Calculations on tetragonal Li2TeBr4I2 (I4/m) with GGA-PBEsol yield a volume of 35.0 Å³/atom.
Measurements on ZnAl2O4 (Fd-3m) find a highest zone-centre phonon of 758 cm⁻¹ (single crystal, Raman). With HISS, we obtain for ZnAl2O4 (Cmcm) (remark: without LO-TO splitting) a highest zone-center phonon of 803 cm-1.
Calculations on trigonal CsNaHgF6 (P312) with HISS+SOC (remark: doubtful) yield a calculated smallest direct gap of 1.420 eV.
Calculations on trigonal NaIrS2 (P3m1) with r²SCAN yield an electron effective mass of 0.39 m_e.
With r²SCAN, we obtain for MnVCo6Ga4 (C2/m) (remark: doubtful) a calculated band gap of 0.00 eV.
Calculations on orthorhombic Zn3Si (Cmmm) (constrained to the Cu3Si lattice) with GGA-PBEsol (remark: doubtful) yield a mean Fermi velocity of 13.41 10⁵ m/s.
With GGA-PBEsol, we obtain for monoclinic PtPdIn (C2/m) (sheared by +5.4% between the [010] and [001] axes) a lowest optical phonon at the zone centre (negative if imaginary) of 72.75 cm⁻¹.
Calculations on tetragonal Zr2SiAsTe2 (P-4m2) (+0.75% (001) biaxial strain) with rVV10 (remark: without LO-TO splitting) yield a highest zone-center phonon of 316 cm-1.
Calculations on rhombohedral W2NiAl3 (R-3m) (-1.5% strain applied along the [0001] axis) with r²SCAN yield a lowest optical phonon at the zone centre (negative if imaginary) of 120.8 cm⁻¹.
With GGA-PBEsol, we obtain for rhombohedral HgPb3Se3Te (R3m) a bulk modulus of 25 GPa.
Calculations on tetragonal Ag2AlBS4 (I-4) with GGA-PBEsol yield an elastic constant C13 of 75.53 GPa, an elastic constant C33 of 107.0 GPa, an elastic constant C44 of 23.07 GPa, a Poisson's ratio (Hill average) of 0.376, a longitudinal speed of sound in a polycrystal of 5.237 km/s and a transverse speed of sound in a polycrystal of 2.337 km/s.
With GGA-PBEsol, we obtain for L12 AuCu3 (Pm-3m) a density of states within about 0.2 eV of the Fermi level of 0.262 states/eV per atom and a mean Fermi velocity of 8.518 10⁵ m/s.
Calculations on tetragonal MgCd3Te4 (P-4m2) with HSE yield a lowest optical phonon at the zone centre (negative if imaginary) of 34.62 cm⁻¹.
With N12, we obtain for monoclinic AuPdIn2 (Pm) a density of states within about 0.2 eV of the Fermi level of 0.383 states/eV per atom.
With r²SCAN, we obtain for tetragonal RuTi2 (I4/mmm) a density of 7.161 g/cm³, a mean distance to the nearest neighbour of 2.646 Å, a lattice constant a of 3.076 Å, a lattice constant c of 9.643 Å and a mean distance from the Ti site to its 14 nearest neighbours of 2.895 Å.
Calculations on CaO (-1% (110) biaxial strain) with GGA-PBEsol yield an energy relative to the unstrained cell of 2.375 meV/atom and a mean in-plane stress, positive in tension of -2.557 GPa.
Calculations on TaIrSi (F-43m) with GGA-PBEsol yield a Poisson's ratio (Hill average) of 0.328, a longitudinal speed of sound in a polycrystal of 5.170 km/s, a transverse speed of sound in a polycrystal of 2.617 km/s, an elastic Debye temperature of 339.2 K and a hole mass (harmonic mean over directions) of 0.685 m_e.
With MACE-MPA-0 (machine-learned potential), we obtain for Mn2Co4Al3In3 (I4/mmm) a lowest optical phonon at the zone centre (negative if imaginary) of 82.22 cm⁻¹.
With HISS, we obtain for hexagonal TiGe (P63/mmc) a volume of 17.6 Å³/atom.
Calculations on rhombohedral Zr6Nb (R-3) with GGA-PBEsol (remark: without LO-TO splitting) yield a highest zone-center phonon of 169 cm-1.
With r²SCAN, we obtain for rhombohedral ZnCrO3 (R-3) a lowest optical phonon at the zone centre (negative if imaginary) of 121.2 cm⁻¹.
Experiment gives CuAlO2 (R-3m) a bulk modulus of 200 GPa (high-pressure X-ray diffraction). Calculations on CuAlO2 (Pna21) with GGA-PBEsol yield a bulk modulus of 112 GPa.
With r2SCAN+SOC, we obtain for Na3CuAgAuC6 (Cm) an electron effective mass of 0.32 m_e.
With PET-OMat-S (machine-learned potential), we obtain for Cd4HgS4Te (Imm2) a volume of 28.2 Å³/atom.